| Crystal | Symmetry | Case | Functional | Remark | Result | observed |
|---|---|---|---|---|---|---|
| uzonite (As₄S₅) | - | - | r²SCAN+rVV10 | - | volume per atom 25.2 Å^3/atom | volume = 25.17 Å³/atom (diffraction) |
| AlSi₅B₂₃ | Cm | - | diffusion Monte Carlo on cohesion (with LDA's fixed nodes, against r²SCAN+rVV10) | - | cohesive energy correction ΔE_coh from diffusion quantum Monte Carlo -0.27 eV atom⁻¹ | - |
| AgPd₂S₃ | P3̄m1 | - | r2SCAN | - | density 6.25 g/cc; signed distance to the hull of all other phases (positive above) 31 meV atom⁻¹ | - |
| Y2TiAl | Fm-3m | - | r2SCAN | - | magnetization M 0.00 μ_B/atom | - |
| LiMg2CoFeS5 | C2 | - | r2SCAN | - | volume per atom 20.6 Å^3/atom | - |
| Cu2O | Pn-3m | no spin | r²SCAN+rVV10 | - | density 6.28 g/cc; E_coh 4.19 eV atom⁻¹ | Cu2O (Pn-3m): cohesive energy = 3.8 eV per atom (heat of atomization of crystalline solid); Cu2O (cuprite, Pn-3m): density = 6.1047 g/cm³ (299 K, X-ray density) |
| Na₂NiAlO₄ | Imma | - | r2SCAN | - | magnetization M 0.00 μ_B/atom | - |
| Sr₄TaP | P3̄m1 | - | r2SCAN | - | density 3.47 g/cc; signed distance to the hull of all other phases (positive above) 74 meV atom⁻¹; E_coh 3.55 eV atom⁻¹; Fermi-level density of states 0.60 per eV per atom | - |
| NaSr8Ta3O15 | P63/m | - | r2SCAN | - | volume per atom 16.4 Å^3/atom | - |
| Co₂Pt₈Be₇Ga₃ | P4/mmm | - | r2SCAN | - | heat of formation -0.62 eV atom⁻¹ | - |
| Na₃LiFe₄O₁₂ | R3 | - | r2SCAN | - | elastic shear modulus 50 GPa; elastic modulus (E) 129 GPa | - |
| Sb₂B₉N₉ | P321 | - | derived from diffusion Monte Carlo on cohesion (with LDA's fixed nodes) and from the RPA on formation and cohesion (on r²SCAN's orbitals) | - | amount by which the random phase approximation underestimates the cohesive energy 0.30 eV atom⁻¹ | - |
| SiSe | P1 | - | r²SCAN+rVV10 | - | volume per atom 23.8 Å^3/atom | - |
| MnO | P6̄m2 | - | r²SCAN+U | - | density 3.42 g/cc; signed distance to the hull of all other phases (positive above) 362 meV atom⁻¹ | MnO (Fm-3m): density = 5.46 g/cm³ (298 K) |
| HgNiTi₂O₆ | R3̄ | - | r²SCAN+U | - | density 6.66 g/cc; signed distance to the hull of all other phases (positive above) 46 meV atom⁻¹ | - |
| Lu₂Fe₉Ga (112̄0) | P6̄m2 | - | r2SCAN | - | vacuum work function 3.80 eV | - |
| Mg5Se3 | P-3m1 | - | r²SCAN+rVV10 | - | magnetization M 0.00 μ_B/atom | - |
| AgInCr₄S₈ thiospinel | - | - | HSE06 fit to orders, Monte Carlo | - | TC (HSE06, energy mapping) 104 K | - |
| GdZrO₄ | P1̄ | - | r2SCAN | the magnetic order is undecided | largest atom-resolved magnetic moment 6.84 μ_B; magnetisation μ0M 0.00 T; energetic preference for ferromagnetism over the lowest-lying alternative ordering -2 meV per magnetic atom | - |
| V₆Mo₁₃N₂₀ | P3̄1m | - | r2SCAN | - | volume per atom 9.6 Å^3/atom | - |
| TaVNi4 | P4/mmm | - | r2SCAN | - | calculated energy band gap 0.00 eV | - |
| Co₂Au₂Se₅ | P2/m | - | r²SCAN+rVV10 | - | heat of formation -0.18 eV atom⁻¹ | - |
| LiBaAs (0001) | P6̄m2 | - | r2SCAN | - | E_surf 0.67 J/m2 | - |
| GeSe₃ | Pna2₁ | - | r²SCAN+rVV10 | - | heat of formation -0.20 eV atom⁻¹ | - |